Within r2SCAN meta-GGA, Zn5O4 (Pc) is found to have a density of 5.91 g/cc, a decomposition energy (negative if stable) of 28 meV atom⁻¹, an E$_{coh}$ of 3.51 eV atom⁻¹ and a D(E$_{F}$) of 0.04 per eV per atom.
Experiment gives RbFeO2 (Pbca) an ordered moment of 3.925 μB (for Fe, neutron powder diffraction). RbFeO$_{2}$ (rubidium ferrite) (P4$_{2}$/ncm) was studied in r²SCAN+U, where its maximum magnetic moment on an individual atom equals 3.67 μ_B, its spontaneous magnetization equals 0.00 T and its energy advantage of parallel spin alignment over the best alternative arrangement equals -311 meV per magnetic atom.
Within r2SCAN meta-GGA, HfGe3 (Cmcm) is found to have a density of 8.72 g/cc, a decomposition energy (negative if stable) of 53 meV atom⁻¹, an E$_{coh}$ of 4.81 eV atom⁻¹ and a D(E$_{F}$) of 0.24 per eV per atom.
Within r²SCAN+U+rVV10, PbMnGeO4 (Pnma) is found to have a density of 6.43 g/cc and a decomposition energy (negative if stable) of 33 meV atom⁻¹.
Within r²SCAN+U+rVV10, Ta$_{2}$VO$_{7}$ (Pnma) (remark: the magnetic order is undecided) is found to have a maximum magnetic moment on an individual atom of 0.85 μ_B, a spontaneous magnetization of 0.10 T and an energy advantage of parallel spin alignment over the best alternative arrangement of 0.0 meV per magnetic atom.
Within r2SCAN meta-GGA, the (100) facet of LiAgF$_{4}$ (C2/m) is found to have an E$_{surf}$ of 0.26 J m⁻².
CaLa$_{3}$Mg$_{5}$ (Immm) was studied in r2SCAN meta-GGA, where its density equals 3.49 g/cc, its decomposition energy (negative if stable) equals 31 meV atom⁻¹, its E$_{coh}$ equals 2.59 eV atom⁻¹ and its D(E$_{F}$) equals 0.82 per eV per atom.
Within r2SCAN meta-GGA, Ga$_{2}$SiO$_{5}$ (Pnma) is found to have a formation enthalpy of -2.42 eV atom⁻¹.
Lu$_{2}$Ta$_{5}$V$_{3}$Fe$_{20}$ (I$\bar{4}$m2) was studied in GGA-PBEsol, where its net magnetization equals 0.73 μ_B/atom.
Be$_{3}$P$_{2}$ (triberyllium diphosphide) (P6$_{3}$/mmc) was studied in r2SCAN meta-GGA, where its net magnetization equals 0.00 μ_B/atom.
Within r²SCAN+rVV10, Ga$_{2}$MoSe$_{6}$ (P1) is found to have a net magnetization of 0.01 μ_B/atom.
Within r2SCAN meta-GGA, Cr$_{2}$V$_{2}$O$_{2}$(BO$_{4}$)(PO$_{4}$) (C2) is found to have a maximum magnetic moment on an individual atom of 2.26 μ_B and a spontaneous magnetization of 0.00 T.